First-principles data

r2SCAN with HSE06 band edges gives C_O in anticotunnite Li2O (remark: further charges may be stable) a transition level above valence band (+4/+2) of 1.63 eV, a transition level below conduction band (+4/+2) of 5.86 eV, a transition level above valence band (+2/0) of 2.32 eV, a transition level below conduction band (+2/0) of 5.17 eV, a transition level above valence band (0/-1) of 3.73 eV and a transition level below conduction band (0/-1) of 3.76 eV.
r2SCAN+rVV10 with HSE06 band edges predicts that Va_Pb in SnPbTe2 (R3m) (defect formation energy minimized over growth conditions) has a formation energy with Fermi level at valence band top (charge 0) of 0.08 eV, a formation energy with Fermi level at valence band top (charge -1) of 0.09 eV and a formation energy with Fermi level at valence band top (charge -2) of 0.11 eV.
r2SCAN+rVV10 predicts that Au2P2S6 (C2/m) has a calculated layer band gap of 0.12 eV and a calculated layer band gap with spin-orbit coupling of 0.12 eV.
RPA+ on HSE06's orbitals predicts that Na hopping between interstitial positions in Si (q = +1) has a migration barrier (in all three dimensions) of 1.19 eV.
r2SCAN+rVV10 with HSE06 band edges gives O_Te in BiSiTe3 (R-3) a transition level above valence band (0/-1) of 1.14 eV and a transition level below conduction band (0/-1) of 0.10 eV.
HSE06 predicts that CuTb2KS4 (001) (Cmcm) (top layer KCuS, then S, from the bulk band edges) (remark: 4f levels left out) has an ionization energy of 5.03 eV.
r²SCAN predicts that Rh3YSi2 (110) (Imma) (top layer half a plane of Si, then Rh) has a mean surface energy of 2.17 J/m² and a mean tensile surface stress averaged over directions of 1.2 N/m.
r2SCAN with HSE06 band edges gives Sr_Mg in MgSrSi (Pnma) (defect formation energy minimized over growth conditions) a formation energy with Fermi level at valence band top (charge 0) of 0.62 eV.
r2SCAN with HSE06 band edges gives Va_Er in SnCuEr3S7 (P63) (defect formation energy minimized over growth conditions) (remark: further charges may be stable) a formation energy with Fermi level in mid gap of 1.84 eV.
r2SCAN with HSE06 band edges gives Y on Sr's site in SrSeO4 (P21/c) a transition level above valence band (+1/-1) of 4.31 eV and a transition level below conduction band (+1/-1) of 1.65 eV.
r2SCAN+U predicts that WZnF6 (01-12) (R-3) (top layer half a plane of F, then 2 F and ZnW) has a filled surface states above valence top of 0.34 eV and a tensile surface stress averaged over directions of 0.2 N/m.
Experiment gives FeBO3 (R-3c) a volume of 8.95 Å³/atom (diffraction). r2SCAN+U gives calcite-type FeBO3 a volume of 9.0 Å³ per atom.